In2MoKF6 in Fm-3m, no. 225; LDA; magnetic moment: 0.30 μ_B/atom
TlScS2 in P6_3/mmc, no. 194, +1.8% shear strain between [0001] and [1-100]; LDA; hole effective mass (harmonic mean over directions): 0.293 m₀; strain energy: 0.743 meV/atom; shear stress σ_s: 0.613 GPa
1T-PtS2 in P-3m1, on the lattice of PtSe2; optB88-vdW; computed E_g (direct): 0.736 eV
rutile VO2 in P42/mnm; PBE (remark: doubtful); formation enthalpy: -2.29 eV/atom; vs measured: formation enthalpy = -713 kJ/mol, or -2.46 eV/atom (tetragonal)
Zr2PbBaO6 in Pmm2, no. 25, +1% uniaxial strain along [010]; PBEsol; lattice parameter a: 4.159 angstrom; lattice parameter b: 8.408 angstrom; lattice constant c: 4.189 angstrom; crystal density: 7.061 g/cm³; mean NN distance: 2.184 angstrom; shortest Ba nearest-neighbour distance: 2.878 angstrom
Pb2GeSi in C2/m; LAK; mean density of states in a window of roughly ±0.2 eV centred on E_F: 0.378 states/eV per atom
boron arsenide in P6_3/mmc, no. 194; revTPSS; mean density of states in a window of roughly ±0.2 eV centred on E_F: 0.313 states/eV per atom; Fermi-surface average of v_F: 11.37 10⁵ m/s; energy difference ΔE with respect to the zincblende phase: 907.6 meV/atom
Al2GaInSb4 in Cm, no. 8; HSE06@PBE; computed E_g (direct): 1.104 eV
ordered Zr0.5Ti0.5O2 in Cmmm, no. 65, +1.6% biaxial strain in the (100) plane, other dimensions held; rigid-ion Morse (force field); strain energy: 10.28 meV/atom; mean biaxial stress (tension positive): 8.501 GPa
ordered W0.5Mo0.5O2 in P-6m2, no. 187, -1% biaxial strain in the (0001) plane; HSE06@PBE; computed E_g (direct): 2.125 eV
1T-platinum diselenide; PBE+D3(BJ); bulk elastic modulus: 71 GPa
germanium dioxide in Pccn, no. 56; HSE06@PBE; computed band-gap energy: 5.20 eV; vs measured: GeO2 (rutile, P42/mnm): band gap = 4.68 eV (10 K, optical absorption)
Al4P2AsSb in Pmm2, no. 25; GFN1-xTB (tight binding); G_H: 28.93 GPa; Young's modulus (Voigt–Reuss–Hill average): 76.26 GPa
PbNi2Ru in Fm-3m, no. 225; PBEsol; volume per atom: 14.0 Å^3/atom
ordered Hf0.75Zr0.25O2 in I-42m, no. 121; RPBE (remark: doubtful: it includes the strain energy of another functional's geometry); formation enthalpy: -3.28 eV/atom
Zn3CuO4 in C2/m, no. 12, -1.5% biaxial strain in the (001) plane, other dimensions held; r2SCAN; highest spin magnetic moment among all atomic sites: 0.648 Bohr magnetons
CoRuWTi in P4mm, no. 99; PBE; magnetic moment: 0.20 μ_B/atom
CoFeSi2 in P2_1, no. 4; PBEsol; lattice parameter a: 4.406 angstrom; lattice parameter b: 4.403 angstrom; lattice constant c: 4.408 angstrom; crystal density: 6.639 g/cm³; mean NN distance: 2.276 angstrom; conventional unit cell angle β: 90.30 deg
ReMoS2Se2 in P3m1, no. 156; r2SCAN; mean density of states in a window of roughly ±0.4 eV centred on E_F: 0.365 states/eV per atom; spin polarization near E_F: 41.71 %; highest spin magnetic moment among all atomic sites: 0.650 Bohr magnetons
AsNbS4 in Cm, no. 8; r2SCAN+D3(BJ); formation enthalpy: -0.54 eV/atom
Al2FeLaO6 in R32, no. 155; PBE (remark: not the ground state); hole effective mass (harmonic mean over directions): 1.276 m₀; highest spin magnetic moment among all atomic sites: 3.925 Bohr magnetons
AlIn2N3 in Cmc2_1, no. 36, +3% biaxial strain in the (001) plane, other dimensions held; PBE+D3(BJ); computed E_g (direct): 0.356 eV
ordered Hf0.2Zr0.8N in R-3m, no. 166, +1.5% uniaxial strain along [0001]; PBE; lattice parameter a: 3.223 angstrom; lattice constant c: 40.41 angstrom; crystal density: 8.405 g/cm³; mean NN distance: 2.286 angstrom; shortest Hf nearest-neighbour distance: 2.260 angstrom; longest Hf bond length in the first coordination shell: 2.260 angstrom
Al2GaN3 in Cm, no. 8, -1% biaxial strain in the (001) plane; MACE-MPA-0 (machine-learned potential); volume per atom: 10.9 Å^3/atom